HSE06 gives InGaS2 (P2_1/m, no. 11) a minimum first-shell distance around Ga of 2.190 Å and a longest Ga–neighbour distance in the first coordination sphere of 2.368 Å.

r2SCAN gives Na2In3BrCl4 (C2/m, no. 12) an average distance between Cl and its 6 nearest neighbours of 3.075 Å.

r2SCAN gives Tl2Ga2AlSb5 (R3m, no. 160) a V/N of 32.2 Å^3/atom.

Experimentally, NaSrAlF6 (Pna21) has a volume of 12.72 Å³/atom (diffraction). r2SCAN predicts that NaSrAlF6 (P312, no. 149) has a V/N of 13.9 Å^3/atom.

In experiments on unstrained SrTiO3 (cubic perovskite, Pm-3m), the highest zone-centre phonon is 546 cm⁻¹ (earlier experimental reports). r2SCAN predicts that antiferrodistortive strontium titanium oxide (+1.2% shear strain between [110] and [001]) (remark: without LO-TO splitting) has a top zone-centre optical mode of 834 cm-1.

PBEsol gives Cu2ZnGeSe3Te (Cm, no. 8) a formation energy from the elements of -0.27 eV atom⁻¹.

r2SCAN gives Ba2IrO4 (I4/mmm, no. 139) (-1% biaxial strain in the (110) plane) a V/N of 15.2 Å^3/atom.

r2SCAN predicts that BaPtGe3 (Fmm2, no. 42) (remark: doubtful: the k-mesh, or the interpolation on it, may be too coarse) has a length of lattice vector a of 6.485 Å and a lattice constant b of 6.523 Å.

evGW@r²SCAN gives NaH3N3C3O3Cl (R3m, no. 160) (-0.75% biaxial strain in the (0001) plane) a theoretical E_g (direct) of 9.591 eV.

evGW0@r²SCAN gives Y2In2GaN5 (R-3m, no. 166) (-2.25% biaxial strain in the (10-10) plane, other dimensions held) a theoretical bandgap of 2.35 eV.

HSE06 predicts that Ru4NiPd3P4 (P-43m, no. 215) has a lowest Γ-point phonon frequency excluding acoustic modes (imaginary reported as negative) of 98.88 cm-1.

PBEsol gives YScCu2Ga2 (P-3m1) a bulk elastic modulus of 98 GPa.